Computed values

Formula, Space group, System, lab value, Method, B0 [GPa]
NiPdHg4, P4/mmm, -, -, r2SCAN, 80
MoP2O7, C2, -, -, r2SCAN+U, 128
Mg2Cu, Fddd, -, -, PBE, 56
Li4HgNiO4, R-3m, -, -, r2SCAN, 63
KLiZnO2, C2/m, -, -, r2SCAN, 68
MgZrS2, P63/mmc, -, -, r2SCAN, 108
FeRuTe4, P2/m, -, -, r2SCAN, 105
Re3Ni4Ir, P-6m2, -, -, r2SCAN, 301
MgPdCd, P-3m1, -, -, r2SCAN, 91
Ru7B3, P63mc, -, -, r2SCAN, 313
MgTa2Si2, P4/mbm, -, -, r2SCAN, 164
Lu2HfO5, C2/c, -, -, r2SCAN, 170
Os3As4Te2, P21/c, -, -, r2SCAN, 156
CsBeVO4, F-43m, -, -, r2SCAN+rVV10, 99
Ru2Be2Si, I4/mmm, -, -, r2SCAN, 214
CsNbMo2S6, Amm2, -, -, r2SCAN+rVV10, 34
Mo2MnRu4Sn, P4/mmm, -, -, r2SCAN, 226
LiCuTe2, Cmc21, spin-restricted, -, r2SCAN+rVV10, 43
AgHg2AlSe4, I-42m, -, -, r2SCAN+rVV10, 56
alpha-Ga-type boron, -, -, B (phase not stated): bulk modulus 187 GPa, PBE, 271
NiPd2Be2, I4/mmm, -, -, r2SCAN, 186
YMgB8, Pmc21, -, -, r2SCAN, 160
VN, P63/mmc, -, "VN (Fm-3m): bulk modulus 268 GPa (single crystal, film, Voigt-Reuss-Hill average of measured single-crystal elastic constants)", r2SCAN, 348
BeAlB, F-43m, -, -, r2SCAN, 146
GdCr2Si2C, P4/mmm, -, -, r2SCAN, 152
Li5PbSn, R3m, -, -, r2SCAN, 29
PaSbTe, P4/nmm, no spin, -, r2SCAN+rVV10, 81
cubic indium arsenide, F-43m, -, bulk modulus 60 GPa (zincblende), r2SCAN+rVV10, 60
Ti3Cu, P4/mmm, -, -, PBE, 119
SrMg(BF4)F3, P21/m, -, -, r2SCAN+rVV10, 74
Rb2LiUH6, Fm-3m, -, -, r2SCAN, 18
Ca2Cr2Si2C, I4/mmm, -, -, r2SCAN+rVV10, 82